Calculated properties

GGA-PBE run on WSiC2 [Cm], ε_biax = -0.8% in the (001) plane finished: calculated VBM–CBM gap = 0.00 eV
DFT-LDA run on GeTe [P63mc] finished: average volume per atom = 32.1 Å³ per atom [measured: GeTe (Fm-3m): volume = 27.16 Å³/atom (diffraction)]
PET-OMat-S (machine-learned potential) run on MnVP2 [P-3m1] finished: lowest q = 0 optical phonon frequency ν_opt (minus sign if imaginary) = 224.6 cm-1
PET-MAD-S 1.6 (machine-learned potential) run on Ga2AlN3 [P3m1], (0001)-plane biaxial strain: +3%, cell clamped out of plane (remark: without LO-TO splitting) finished: maximum zone-center phonon frequency (no LO-TO splitting) = 732 cm-1
GGA-PBEsol run on GeSSe, isolated sheet (remark: doubtful) finished: vacuum work function = 5.87 eV
r²SCAN run on hcp elemental magnesium [P6_3/mmc] finished: near-Fermi-level density of states (DOS, window half-width ≈ 0.2 eV) = 0.334 states/eV per atom, average Fermi velocity = 10.12 10⁵ m/s, melting temperature = 1032 K [measured: melting point = 923 K (99.8% Mg)]
GGA-PBEsol run on Li3LaBi2 [P-3m1], -1% biaxial strain in the (0001) plane (remark: without LO-TO splitting) finished: maximum zone-center phonon frequency (no LO-TO splitting) = 371 cm-1
PET-OMat-S (machine-learned potential) run on LiAg2BN2 [I4/mmm] (remark: without LO-TO splitting) finished: maximum zone-center phonon frequency (no LO-TO splitting) = 1662 cm-1
PET-OMAD-S (machine-learned potential) run on Ti2NbW3Al10 [P4mm], ε_biax = +1.5% in the (110) plane finished: strain energy = 6.742 meV atom⁻¹, average in-plane stress (tensile positive) = 4.628 GPa
PBE+D3(BJ) run on SiO2 (silicon(IV) oxide) [P6_222], ε_biax = -3% in the (11-20) plane finished: strain energy = 13.89 meV atom⁻¹, average in-plane stress (tensile positive) = -5.374 GPa
WC run on PdSb (palladium monoantimonide) [F-43m] finished: near-Fermi-level density of states (DOS, window half-width ≈ 0.2 eV) = 0.756 states/eV per atom, average Fermi velocity = 7.769 10⁵ m/s
DFT-LDA run on Bi2S3 (bismuth sulphide), isolated sheet, uniaxial Δa/a_0 = +6%, with a the shortest lattice vector finished: strain energy = 20.89 meV atom⁻¹, uniaxial stress (tension positive) = 4.000 N/m
DFT-LDA run on AlMo [P4/mmm] finished: average volume per atom = 14.7 Å³ per atom
rVV10 run on Ge2Ga2Te5 [P-3m1] finished: lattice parameter a = 4.198 Å, lattice constant c = 16.84 Å, mass per unit volume = 5.961 g/cm³, mean distance to the closest neighbouring atom = 2.884 Å
GGA-PBE run on Si7C3 [R3m], -1.5% biaxial strain in the (0001) plane finished: average volume per atom = 13.2 Å³ per atom
r²SCAN run on VMo3N4 [P2/m] finished: mean bond length between the V site and its 6 nearest neighbours = 2.103 Å
r²SCAN run on CrTiHfN3 [P3m1] (remark: doubtful: it includes the strain energy of another functional's geometry) finished: formation energy from the elements = -1.56 eV/atom
PET-MAD-S 1.6 (machine-learned potential) run on ThCr2Si2-type BaCu2S2, uniaxial [100] strain of +1% finished: average volume per atom = 19.1 Å³ per atom [measured: unstrained BaCu2S2 (Pnma): volume = 19.51 Å³/atom (diffraction)]
r²SCAN run on ordered Al0.6In0.4P0.6Sb0.4 [Cm] (remark: doubtful: it includes the strain energy of another functional's geometry) finished: formation energy from the elements = -0.39 eV/atom
GGA-PBE run on BaPbTi2O6 [Amm2] finished: average volume per atom = 13.3 Å³ per atom
SevenNet-0 (machine-learned potential) run on TiMo3CN3 [P3m1], -1.5% biaxial strain in the (11-20) plane finished: strain energy = 7.750 meV atom⁻¹, average in-plane stress (tensile positive) = -8.000 GPa
GGA-PBEsol run on MgZn3O4 [P3m1], -1.2% biaxial strain in the (11-20) plane finished: lattice parameter a = 3.233 Å, lattice constant c = 20.48 Å, mass per unit volume = 5.032 g/cm³, mean distance to the closest neighbouring atom = 1.966 Å, minimum first-shell coordination distance d_min of Zn = 1.968 Å, first-shell Zn bond distance (max.) = 1.982 Å
r²SCAN run on AuBr (aurous bromide), isolated sheet finished: ionization potential = 5.56 eV
GGA-PBE run on ScCu2 [I4/mmm] finished: near-Fermi-level density of states (DOS, window half-width ≈ 0.2 eV) = 0.399 states/eV per atom, average Fermi velocity = 4.961 10⁵ m/s